Simulation summary

Crystal; Symmetry; System; Theory; Remark; Result; measured
magnesium chromite; I41/amd; -; DFT (PBE); -; "lattice parameter a 5.977 Å; c lattice constant 8.264 Å"; a = 5.896, c = 8.321 Å (10 K, high-resolution neutron powder diffraction)
In4GaP2Sb3; Cm; -; DFT-LDA; -; mean atomic volume 29.0 Å³ per atom; -
Sn2SiGe3; Cm; (010) surface, 4.2 Å film, hydrogen-capped; DFT (PBEsol); -; "distance between the slab's top and bottom atomic planes, not counting H 2.498 Å; shortest distance between non-H atoms 2.391 Å"; -
rutile-type magnesium hydride; -; (001) slab, 6.0 Å thick film; rev-vdW-DF2; doubtful: it includes the strain energy of another functional's geometry; γ_surf 0.76 J/m2; -
TiNbSi4; F222; (110) slab, 8.4 Å thick film; DFT (PBE); -; "mean nearest-neighbour distance 2.515 Å; film thickness (nucleus to nucleus) 7.742 Å; min. internuclear distance 2.454 Å"; -
InGaAl6; Immm; -; DFT (PBE); doubtful: it includes the strain energy of another functional's geometry; E_f 0.09 eV/atom; -
Cd2Zn2S3Se; Pmm2; -; HSE06@PBE; -; computed energy gap 1.96 eV; -
iron diantimonide; Pnnm; (010) slab, 9.6 Å thick film; DFT (PBE); doubtful; mean density of states in a window of roughly ±0.2 eV centred on E_F 0.864 states/eV per atom; -
HfTi3; Imm2; -; RPBE; -; "mean density of states in a window of roughly ±0.2 eV centred on E_F 1.033 states/eV per atom; mean Fermi velocity ⟨v_F⟩ 2.683 10⁵ m/s"; -
ilmenite sodium antimonate; -; (11-20) slab, 5.3 Å thick film; HSE06@PBE; -; valence band maximum below the vacuum level 8.06 eV; -
Sn2S3Se; Pm; two-dimensional (2D) nanosheet, 2 layers thick; HSE06 hybrid DFT; -; computed energy gap 1.63 eV; -
CdZnTe2; R3m; (11-20) surface, 6.8 Å film; PBE0@PBE; -; electron affinity 3.14 eV; -
FeCo4; I4/mmm; -; MACE-MPA-0 (machine-learned potential); -; mean atomic volume 11.2 Å³ per atom; -
gallium antimonide-I; -; Te_Sb, substituted fraction x = 1/16; DFT (PBEsol); -; "lattice parameter a 6.140 Å; doped-site bond distance d_avg, averaged over the 4 nearest neighbours 2.750 Å; volumetric strain based on volume per atom 1.404 %"; -
InAl2As3; P3m1; (11-20) slab, 6.2 Å thick film; HSE06@PBE; -; computed min. direct gap 1.158 eV; -
PtPdNi2; Pmmm; -; DFT-LDA; -; net magnetic moment μ 0.47 μ_B/atom; -
2H-SiC; P63mc; (10-10) surface, 13.3 Å film, hydrogen-capped; DFT (PBE); -; electron affinity 2.32 eV; -
SiGe; R-3m; (11-20) slab, d_slab = 7.9 Å, hydrogen termination; DFT-LDA; -; electron affinity 3.59 eV; -
WMoS4; -; neutral S_Mo in a sheet, 36 atoms/cell; DFT (PBE); -; "computed largest energy gap near the Fermi level 0.650 eV; computed HOMO-LUMO gap 0.411 eV"; -
tin tetrafluoride; I4/mmm; two-dimensional (2D) nanosheet, 4 layers thick; MACE-MPA-0+D3(BJ) (machine-learned potential); -; cleavage energy E_cl 0.19 J/m2; -
Al4AsP2Sb; Cm; -; GFN1-xTB (tight binding); -; "Hill shear modulus 18.58 GPa; Young's modulus (Voigt–Reuss–Hill average) 50.89 GPa; ω_max(Γ) of the simulation cell 426.4 cm-1; formation energy referenced to the Cm phases of Al4As3Sb and Al4P3Sb -13.43 meV atom⁻¹"; -
Sn2Si2S2Te3Se3; -; two-dimensional (2D) nanosheet; HSE03; -; computed energy gap 0.00 eV; -
In4SeS3; R3m; -; PBE0; doubtful: it includes the strain energy of another functional's geometry; formation energy referenced to the R3m phases of InSe and InS 5.932 meV atom⁻¹; -
wurtzite cadmium selenide; -; (11-20) slab, 8.6 Å thick film; r2SCAN meta-GGA; -; "mean nearest-neighbour distance 2.603 Å; film thickness (nucleus to nucleus) 6.901 Å; min. internuclear distance 2.580 Å"; -